Simulation summary

In3Ga4P6As (space group R3m), +3% biaxial strain in the (0001) plane | PET-OMAD-S (machine-learned potential) | volume per atom 23.7 Å³ per atom
Pt3Ni4 (space group R3) | PET-OMat-S (machine-learned potential) | volume per atom 13.1 Å³ per atom
InTaO4 (space group C2) | MACE-MPA-0 (machine-learned potential) | volume per atom 12.5 Å³ per atom [observed: InTaO4 (P2/c): volume = 11.98 Å³/atom (diffraction)]
Al2SeS (space group R3m, #160) | rev-vdW-DF2 | volume per atom 23.4 Å³ per atom
Sn3Si2 (space group R3m, #160), ε_[11-20] = -0.8%, uniaxial | PET-OMAD-S (machine-learned potential) | volume per atom 28.2 Å³ per atom
W3CrO12 (space group Cm, #8) | DFT-LDA | volume per atom 13.3 Å³ per atom
CeCoSi (space group P4/nmm, #129) | DFT (PBEsol) | volume per atom 17.4 Å³ per atom
C6H6Br2N2O (space group P-1, #2) | r2SCAN+D3(BJ)-ATM | volume per atom 11.9 Å³ per atom
Sc3Zr2N4 (space group R-3m, #166) | DFT (PBEsol) | volume per atom 12.9 Å³ per atom
LiTaS3 (space group Pnma, #62), under biaxial strain of +2% in the (010) plane | DFT (PBEsol) | volume per atom 18.4 Å³ per atom
V3NbHf2N6 (space group P3m1, #156) | DFT (PBEsol) | volume per atom 9.8 Å³ per atom
LaNiO3 (space group R-3c), -1.2% uniaxial strain along [1-100] | r2SCAN meta-GGA (remark: doubtful: the cells may differ in a second way, such as a distortion that only some of them made, so their differences needn't come from the stated change) | volume per atom 11.1 Å³ per atom [observed: unstrained LaNiO3 (R-3c): volume = 11.25 Å³/atom (diffraction)]
1T-palladium diselenide, ε_[0001] = -2.4%, uniaxial | revTPSS | volume per atom 19.6 Å³ per atom [observed: unstrained PdSe2 (Pbca): volume = 21.20 Å³/atom (diffraction)]
Pd2As (space group Cmc2_1, #36) | DFT (PBEsol) | volume per atom 15.1 Å³ per atom [observed: volume = 14.98 Å³/atom (diffraction)]
MnFeAu4Zn2 (space group P4/mmm) | PET-OMat-S (machine-learned potential) | volume per atom 16.0 Å³ per atom
In3Ga5Sb5As3 (space group Pmm2), +1% biaxial strain in the (100) plane | vdW-DF2 | volume per atom 33.4 Å³ per atom